Computed values

Formula & Space group & Case & Functional & Remark & Result & experiment \\
\hline
trigonal Cu$_2$InAlO$_4$ & P$\bar{3}$m1 & with the lattice vectors of Cu$_2$InGaO$_4$ & MACE-MPA-0 (machine-learned potential) & - & single-crystal elastic constant C44 32.15 GPa; Poisson's ratio from the Hill-averaged bulk and shear moduli 0.329; polycrystalline longitudinal elastic wave velocity v$_l$ 5.716 km/s; polycrystalline shear wave velocity 2.888 km/s; Debye characteristic temperature from elastic data 410.6 K & - \\
C40 MoSi$_2$ & - & - & DFT (LDA) & - & single-crystal elastic constant C44 152.4 GPa; Poisson's ratio from the Hill-averaged bulk and shear moduli 0.212; polycrystalline longitudinal elastic wave velocity v$_l$ 8.293 km/s; polycrystalline shear wave velocity 5.014 km/s; Debye characteristic temperature from elastic data 701.6 K & MoSi2 (I4/mmm): Debye temperature = 684 K; MoSi2 (tetragonal, I4/mmm): Poisson's ratio = 0.165 (about 95% dense, 5.991 g/cc) \\
tetragonal NaMgAs & P4/nmm & - & PET-OMat-S (machine-learned potential) & - & single-crystal elastic constant C44 15.23 GPa; Poisson's ratio from the Hill-averaged bulk and shear moduli 0.253; polycrystalline longitudinal elastic wave velocity v$_l$ 4.484 km/s; polycrystalline shear wave velocity 2.579 km/s; Debye characteristic temperature from elastic data 298.1 K & - \\
trigonal In$_3$ScAl$_2$N$_6$ & P31m & - & PET-MAD-S 1.6 (machine-learned potential) & - & single-crystal elastic constant C44 65.38 GPa; Poisson's ratio from the Hill-averaged bulk and shear moduli 0.309; polycrystalline longitudinal elastic wave velocity v$_l$ 6.911 km/s; polycrystalline shear wave velocity 3.636 km/s; Debye characteristic temperature from elastic data 508.2 K & - \\
rock-salt TiC & Fm$\bar{3}$m & - & DFT-PBEsol & - & single-crystal elastic constant C44 175.1 GPa; Poisson's ratio from the Hill-averaged bulk and shear moduli 0.212; polycrystalline longitudinal elastic wave velocity v$_l$ 10.20 km/s; polycrystalline shear wave velocity 6.167 km/s; Debye characteristic temperature from elastic data 945.5 K & C44 = 175 GPa, Poisson's ratio = 0.199 (cubic, polycrystal, 293 K), longitudinal speed of sound = 10.12 km/s (ceramic, ultrasonic pulse-echo), transverse speed of sound = 6.1 km/s (ceramic, 96% dense, pulse-echo ultrasonic), Debye temperature = 860 K (calorimetric) \\
tetragonal PdCoNi$_6$ & P4/mmm & - & PET-OMat-S (machine-learned potential) & - & single-crystal elastic constant C44 118.5 GPa; Poisson's ratio from the Hill-averaged bulk and shear moduli 0.305; polycrystalline longitudinal elastic wave velocity v$_l$ 5.741 km/s; polycrystalline shear wave velocity 3.038 km/s; Debye characteristic temperature from elastic data 449.2 K & - \\
tetragonal WReO$_6$ & P4/mmm & - & PET-OMat-S (machine-learned potential) & - & single-crystal elastic constant C44 83.89 GPa & - \\
Cd2AsI & R-3m & - & PET-MAD-S 1.6 (machine-learned potential) & - & single-crystal elastic constant C44 11.71 GPa; Poisson's ratio from the Hill-averaged bulk and shear moduli 0.347; polycrystalline longitudinal elastic wave velocity v$_l$ 3.117 km/s; polycrystalline shear wave velocity 1.509 km/s; Debye characteristic temperature from elastic data 168.5 K & - \\
tetragonal PbCO$_4$ & P4/nbm & - & MACE-MPA-0 (machine-learned potential) & - & single-crystal elastic constant C44 16.16 GPa & - \\
trigonal Sc$_2$InN$_3$ & P$\bar{3}$m1 & - & SevenNet-l3i5 (machine-learned potential) & - & single-crystal elastic constant C44 83.33 GPa; Poisson's ratio from the Hill-averaged bulk and shear moduli 0.268; polycrystalline longitudinal elastic wave velocity v$_l$ 7.408 km/s; polycrystalline shear wave velocity 4.172 km/s; Debye characteristic temperature from elastic data 603.0 K & - \\
rhombohedral Ga$_5$AlN$_6$ & R3 & - & GFN1-xTB (tight binding) & - & single-crystal elastic constant C44 41.69 GPa; Poisson's ratio from the Hill-averaged bulk and shear moduli 0.274; Vickers hardness predicted by an empirical model 7.852 GPa; polycrystalline longitudinal elastic wave velocity v$_l$ 5.808 km/s; polycrystalline shear wave velocity 3.241 km/s; Debye characteristic temperature from elastic data 458.7 K & - \\
trigonal Ga$_2$BSbAs$_2$ & P3m1 & - & PET-OMAD-S (machine-learned potential) & - & single-crystal elastic constant C44 37.30 GPa; Poisson's ratio from the Hill-averaged bulk and shear moduli 0.252; Vickers hardness predicted by an empirical model 6.590 GPa; polycrystalline longitudinal elastic wave velocity v$_l$ 4.871 km/s; polycrystalline shear wave velocity 2.804 km/s; Debye characteristic temperature from elastic data 335.9 K & - \\
tetragonal Fe$_3$Co$_4$Pt & I4/mmm & - & EAM (force field) & doubtful: it relaxed to a cell whose proportions differ from the given one's by over 8% & single-crystal elastic constant C44 132.5 GPa; Poisson's ratio from the Hill-averaged bulk and shear moduli 0.343; polycrystalline longitudinal elastic wave velocity v$_l$ 5.441 km/s; polycrystalline shear wave velocity 2.662 km/s; Debye characteristic temperature from elastic data 395.9 K & - \\
hexagonal ordered InSe$_{0.5}$S$_{0.5}$ & P$\bar{6}$m2 & - & PET-OMAD-S+D3(BJ) (machine-learned potential) & - & single-crystal elastic constant C44 13.69 GPa; Poisson's ratio from the Hill-averaged bulk and shear moduli 0.292 & - \\
Ca2LaRuO6 & R-3 & - & DFT-PBEsol & not the ground state & single-crystal elastic constant C44 50.72 GPa; maximum site-projected spin moment 1.504 μB; Poisson's ratio from the Hill-averaged bulk and shear moduli 0.308; polycrystalline longitudinal elastic wave velocity v$_l$ 6.359 km/s; polycrystalline shear wave velocity 3.350 km/s; Debye characteristic temperature from elastic data 464.9 K & - \\
PtCu2Al2 & R3m & - & SevenNet-l3i5 (machine-learned potential) & - & single-crystal elastic constant C44 48.76 GPa; Poisson's ratio from the Hill-averaged bulk and shear moduli 0.354; polycrystalline longitudinal elastic wave velocity v$_l$ 4.911 km/s; polycrystalline shear wave velocity 2.336 km/s; Debye characteristic temperature from elastic data 324.0 K & - \\